First-principles data

compound, space group, functional, remark, ΔEf [eV/atom], measured
B2 LiMg, Pm-3m, PET-OMAD-S (machine-learned potential), -, -0.06, -
NbVN2, P-6m2, r2SCAN+rVV10, doubtful: it includes the strain energy of another functional's geometry, -1.30, -
In2NP, "P3m1, trigonal", LDA, -, -0.02, -
A15 V3Si, Pm-3n, MACE-MPA-0 (machine-learned potential), -, -0.46, formation enthalpy = -150.62 kJ/mol (298 K)
RuAgRh2, "P3m1, trigonal", GGA-PBE, -, 0.21, -
PtIn2, Fm-3m, SevenNet-0 (machine-learned potential), -, -0.50, -
LaRh2Si2, "I4/mmm, tetragonal", GGA-PBEsol, -, -1.11, -
HfZr2NbN4, "I-4m2, tetragonal", r²SCAN, -, -1.72, -
CdHgSe2, "P3m1, trigonal", PET-OMAD-S (machine-learned potential), -, -0.38, -
Na3Li3Sb2, "P-6m2, hexagonal", PET-OMAD-S (machine-learned potential), -, -0.48, -
BAl2PAs2, "P3m1, trigonal", PET-OMat-S (machine-learned potential), -, -0.21, -
TaMo2, "P-3m1, trigonal", r²SCAN, -, -0.11, -
ilmenite-type lithium metaniobate, -, GGA-PBE, -, -2.57, "LiNbO3 (rhombohedral, R3c): formation enthalpy = -1342 kJ/mol (powder, 298 K, oxide melt solution calorimetry with thermochemical cycle)"
L12 LaPd3, "Pm-3m, cubic", SevenNet-0 (machine-learned potential), -, -0.79, -
ZrTiC, "R3m, rhombohedral", SevenNet-l3i5 (machine-learned potential), -, -0.66, -
Hf3ZrN4, Pm-3m, GGA-PBE, doubtful: it includes the strain energy of another functional's geometry, -1.93, -
LiPt7, "Fm-3m, cubic", AM05, -, -0.23, -
LaCu2, "P6/mmm, hexagonal", MACE-MPA-0 (machine-learned potential), -, -0.22, -
AlGa3P4, "I-42m, tetragonal", PET-OMat-S (machine-learned potential), -, -0.47, -
V2MoB6, "R-3m, rhombohedral", GGA-PBE, -, -0.59, -
NaAsCO, R3m, MS2, -, -0.34, -
TiRuAgCu, "I-4m2, tetragonal", PET-MAD-S 1.6 (machine-learned potential), -, -0.11, -
MgCd2S3, "I-4m2, tetragonal", LDA, doubtful: it includes the strain energy of another functional's geometry, -0.96, -
HfSiC2, "R3m, rhombohedral", GGA-PBE, -, -0.06, -